| Formula | Symmetry | Functional | Remark | E_f [eV per atom] | expt. |
|---|---|---|---|---|---|
| WVC2 (tungsten vanadium carbide) | Pmm2 | GGA-PBE | doubtful: it includes the strain energy of another functional's geometry | -0.1 | - |
| TaNbC2 (tantalum niobium carbide) | P-6m2 | GGA-PBEsol | - | -0.2 | - |
| Sc2AlN3 (scandium aluminum nitride) | I4/mmm | GGA-PBE | doubtful: it includes the strain energy of another functional's geometry | -1.6 | - |
| TiAg2In intermetallic | Fm-3m | MS2 | doubtful: it includes the strain energy of another functional's geometry | -0.1 | - |
| ilmenite-type LiNbO3 | R-3 | GGA-PBEsol | - | -2.7 | LiNbO3 (rhombohedral, R3c): formation enthalpy = -1342 kJ/mol (powder, 298 K, oxide melt solution calorimetry with thermochemical cycle) |
| rock-salt CdTe | Fm-3m | GGA-PBEsol | - | -0.3 | CdTe (zincblende, F-43m): formation enthalpy = -100.8 kJ/mol (300 K) |
| ScAu2 intermetallic | I4/mmm | DFT-LDA | - | -0.9 | formation enthalpy = -250.2 kJ/mol (high-temperature direct synthesis calorimetry) |
| lanthanum yttrium oxide | P3m1 | GGA-PBEsol | - | -3.6 | - |
| LaPd2Pb intermetallic | P4/mmm | DFT-LDA | - | -0.5 | - |
| BaSi4 | I4/mmm | RPBE | - | -0.1 | - |
| HfNb2N3 (hafnium niobium nitride) | I4/mmm | PET-OMAD-S (machine-learned potential) | - | -1.5 | - |
| lithium aluminum telluride | I-42d | GGA-PBEsol | - | -0.7 | - |
| TiH2 | P42/mnm | GGA-PBEsol | doubtful: it relaxed to a cell whose proportions differ from the given one's by over 8% | -0.4 | TiH2 (phase not stated): formation enthalpy = -144.35 kJ/mol (298 K, extrapolated from earlier experimental results) |
| LiMg2Ag3 intermetallic | P-3m1 | GGA-PBEsol | - | -0.2 | - |
| cristobalite-type boron phosphate | - | BLYP | - | -2.2 | - |
| K2CdCl4 (potassium cadmium chloride) | I4/mmm | vdW-DF2 | - | -1.9 | - |